First-principles data

hybrid DFT (HSE06) predicts that hafnium monosilicide (HfSi) (Fm-3m) has a density of states within about 0.2 eV of the Fermi energy of 0.195 states/eV per atom and a ⟨v<sub>F</sub>⟩ of 5.652 10⁵ m/s.

HSE06+D3(BJ) gives ZrSn2Te6 (R-3) a mean atomic volume of 29.6 Å3/atom.

Experimentally, HgTe (F-43m) has a bulk modulus of 42.3 GPa. DFT-PBEsol gives zinc blende mercury telluride a K<sub>0</sub> of 42 GPa.

hybrid DFT (HSE06) gives Al<sub>2</sub>RhSrZn (I4mm) a mean atomic volume of 20.3 Å3/atom.

PET-OMat-S (machine-learned potential) gives Pd5In (R32) a lowest optical phonon frequency at Γ (imaginary shown as negative) of 72.72 1/cm.

In the lab, LiAg2Ge (Fm-3m) shows a = 6.326 Å (diffraction). DFT-PBEsol predicts that LiAg2Ge (Fm-3m) has a lattice parameter a of 6.301 Å, a ρ<sub>calc</sub> of 7.840 g/cm³ and a mean nearest-neighbour distance of 2.728 Å.

DD-r²SCANH gives ZnTiN2 (I-42d) a calculated band gap of 2.88 eV.

r²SCAN+rVV10 predicts that Al<sub>4</sub>Ge<sub>2</sub>LaNi (R-3m) has a ΔE<sub>f</sub> of -0.57 eV atom⁻¹.

HISS predicts that Mg2Ti2Pd (I4/mmm) (remark: without LO-TO splitting) has an ω<sub>max</sub>(Γ) of 261 1/cm.

As measured, unstrained TeO2 (paratellurite, P41212) has a refractive index of 2.41 (single crystal). HSE06+BSE gives tellurium dioxide (TeO<sub>2</sub>) (C2) (+1.5% biaxial strain in the (100) plane) a n<sub>BSE</sub>(589 nm) of 2.397.

DFT (r2SCAN) gives BaAlGaSe4 (Ama2) (-3% uniaxial strain along [001]) a mean atomic volume of 28.9 Å3/atom.

AM05 predicts that AlCrCu (P4/nmm) has a mean atomic volume of 12.1 Å3/atom.

PET-OMAD-S (machine-learned potential) gives AlCNNb<sub>3</sub> (P-3m1) a Voigt–Reuss–Hill shear modulus of 105.5 GPa, an E<sub>Hill</sub> of 267.7 GPa, a single-crystal elastic constant C11 of 301.6 GPa, a single-crystal elastic constant C12 of 114.8 GPa, a single-crystal elastic constant C13 of 148.6 GPa and a single-crystal elastic constant C33 of 317.2 GPa.

DFT (r2SCAN) predicts that BrFOSn<sub>2</sub> (Cmme) (+5.4% shear strain between [010] and [001]) has a mean nearest-neighbour distance of 2.404 Å, a d<sub>min</sub>(Sn–first shell) of 2.236 Å and a longest Sn–neighbour distance in the first coordination sphere of 2.650 Å.

DFT-PBEsol predicts that AuMgRbTe<sub>2</sub> (Cmme) has a Debye temperature Θ<sub>D</sub> from the average sound velocity of 109.1 K.

r²SCAN+D3(BJ) gives ordered Al<sub>2</sub>S<sub>2</sub>Te<sub>0.5</sub>Se<sub>0.5</sub> (Cm) (remark: without LO-TO splitting) an ω<sub>max</sub>(Γ) of 492 1/cm.

PBEsol+DMFT gives ScRhIr2 (P4/mmm) a largest screened d-shell local moment in the paramagnetic phase of 0.060 μB, a max. instantaneous d moment of 1.236 μB and a mass enhancement m*/m of 1.035.

DFT-PBEsol predicts that ordered ZrPtSTe<sub>2.5</sub>Se<sub>0.5</sub> (Cm) has a density of states within about 0.4 eV of the Fermi energy of 0.276 states/eV per atom.

DFT (LDA) predicts that AgY<sub>4</sub>Zn (P4/mmm) has a calculated band gap of 0.00 eV.

DFT-PBEsol gives InV<sub>2</sub> (I4/mmm) (remark: doubtful) an unscreened plasma frequency along c of 2.106 eV and a ρ<sub>0λ</sub> along c of 47.49 10⁻¹⁶ Ω m².

DFT-PBEsol gives HfPd<sub>5</sub> (Cmmm) (on the lattice of VPd5) a lowest optical phonon frequency at Γ (imaginary shown as negative) of 132.6 1/cm.

SCAN gives tetragonal La2 Lu1 N1 Sn1 (P4/mmm) (remark: doubtful: it includes the strain energy of another functional's geometry) a ΔE<sub>f</sub> of -1.12 eV atom⁻¹.

DFT (r2SCAN) predicts that Cl<sub>5</sub>Fr<sub>2</sub>NbSe (I4mm) has a lattice parameter a of 7.530 Å, a unit-cell edge length c of 10.67 Å, a ρ<sub>calc</sub> of 4.366 g/cm³, a mean nearest-neighbour distance of 2.720 Å and an average Cl nearest-neighbor distance of 2.459 Å.

DFT-PBEsol gives ordered Mg<sub>0.5</sub>Hg<sub>0.25</sub>Zn<sub>0.25</sub>S (R3m) a ΔE<sub>f</sub> of -0.94 eV atom⁻¹.

MACE-MPA-0 (machine-learned potential) gives In2Au3P5 (R3m) a ΔE<sub>f</sub> of 0.11 eV atom⁻¹.

DFT-PBEsol predicts that CoPt<sub>8</sub> (I4/mmm) (at 15 GPa) has a mean atomic volume of 13.9 Å3/atom.

DFT-PBEsol gives N<sub>6</sub>Ta<sub>4</sub>TiV (P-6) a density of states within about 0.4 eV of the Fermi energy of 0.172 states/eV per atom, a Voigt–Reuss–Hill shear modulus of 186.4 GPa, an E<sub>Hill</sub> of 465.3 GPa, a single-crystal elastic constant C11 of 535.7 GPa, a single-crystal elastic constant C12 of 223.6 GPa and a single-crystal elastic constant C13 of 143.6 GPa.

r²SCAN+D3(BJ)-ATM predicts that AlVO4 (F-43m) has an electron effective mass m* of 3.38 m₀.

PET-MAD-S 1.6 (machine-learned potential) predicts that monoclinic AsGe2Hg2P3 (C2) has a mean atomic volume of 23.1 Å3/atom.

DFT (r2SCAN) gives In<sub>2</sub>La<sub>5</sub>N<sub>2</sub>Ti (I4/mmm) (remark: without LO-TO splitting) an ω<sub>max</sub>(Γ) of 482 1/cm.

SevenNet-0 (machine-learned potential) gives Bi<sub>2</sub>In<sub>3</sub>O<sub>4</sub>Sc (Amm2) a ΔE<sub>f</sub> of -1.39 eV atom⁻¹.

hybrid DFT (HSE06) predicts that Cu<sub>4</sub>Mg<sub>2</sub>PtRh (I4/mmm) has a density of states within about 0.2 eV of the Fermi energy of 0.205 states/eV per atom.